PBE run on D022 NbPd3 (I4/mmm), +2.4% (100) biaxial strain finished: cell volume per atom = 16 A^3/atom [experiment: unstrained NbPd3 (I4/mmm): volume = 15.01 Å³/atom (diffraction)]
r²SCAN+rVV10 run on PtCoNiPdSi8 (R3m) finished: cell volume per atom = 14 A^3/atom
SevenNet-0 (machine-learned potential) run on tetragonal HfZrC2O8 (I-4m2), at 1.5 GPa finished: cell volume per atom = 10 A^3/atom
PBE run on lanarkite (Pb2SO5) finished: cell volume per atom = 17 A^3/atom [experiment: volume = 15.61 Å³/atom (diffraction)]